Computed values

At the r2SCAN+D3(BJ) level, trigonal GeGaSbSe in P3m1, No. 156 shows a mean atomic volume of 27.3 Å^3/atom.

According to MS-PBEl, BeCd3SeTe3 in Pmm2 has a m_e* of 0.11 m_e.

According to DFT-PBEsol, trigonal TiPbTeO6 in P312, No. 149 has a hole conductivity effective mass (directional harmonic mean) of 0.638 m_e, an isotropic shear modulus μ (Hill approximation) of 43.01 GPa, a Hill Young's modulus E_H of 113.0 GPa, an elastic stiffness constant C11 of 218.2 GPa and an elastic stiffness constant C12 of 114.1 GPa.

According to optB88-vdW, cubic BiLiCs2Cl6 in Fm-3m, No. 225 has a mean atomic volume of 30.0 Å^3/atom.

At the r2SCAN+rVV10 level, rhombohedral Zr3S2Se4 in R3, No. 146 (uniaxial ε_[0001] = +2%, ε_⊥ = 0) shows a calculated E_g of 0.84 eV.

According to DFT-PBEsol, rhombohedral Ca3BaGe8 in R32, No. 155 (under uniaxial strain of -3% in the [0001] direction) has a strain energy E_s of 5.653 meV/atom and an axial stress under uniaxial loading (tensile positive) of -2.541 GPa.

Measurements on HgCu2GeS4 (high-temperature orthorhombic, Pmn21) find a band gap of 1.6 eV. At the DFT-HSE06 level, stannite HgCu2GeS4 in I-42m, No. 121 shows a calculated E_g of 1.09 eV.

At the DFT-HSE06 level, orthorhombic HgCdTe2 in Pmn21, No. 31 shows a calculated E_g^dir of 0.671 eV.

According to PET-OMAD-S (machine-learned potential), hexagonal AlAgZr in P-6m2, No. 187 has a mean atomic volume of 18.1 Å^3/atom.

At the DFT-HSE06 level, hexagonal AlGaAu2Zr2 in P-6m2, No. 187 shows an average DOS within approximately ±0.2 eV of the Fermi level of 0.554 states/eV per atom.

According to r2SCAN0, orthorhombic PtCaH4 in Immm, No. 71 has a calculated E_g of 2.81 eV.

According to PET-OMAD-S (machine-learned potential), M'-TaLuO4 has an isotropic shear modulus μ (Hill approximation) of 54.35 GPa, a Hill Young's modulus E_H of 142.1 GPa, a relative energy vs. the C2/c polymorph of -22.45 meV/atom, a Poisson's ratio ν_H in the Hill approximation of 0.307, a polycrystalline P-wave velocity of 4.573 km s⁻¹ and a polycrystalline transverse sound velocity of 2.414 km s⁻¹.

According to PET-OMAD-S (machine-learned potential), tetragonal PtIrMo in I4mm, No. 107 has a bulk modulus B of 288 GPa.

At the OFR2 level, Sc3Au in Pm-3n shows an average DOS within approximately ±0.2 eV of the Fermi level of 1.178 states/eV per atom.

In experiments on KYS2 (R-3m), the volume is 25.54 Å³/atom (293 K, diffraction). At the DFT (LDA) level, KYS2 in R-3m shows a mean atomic volume of 24.2 Å^3/atom.

At the AM05 level, monoclinic Al4Se3Po2 in C2/m, No. 12 shows an average DOS within approximately ±0.2 eV of the Fermi level of 0.282 states/eV per atom.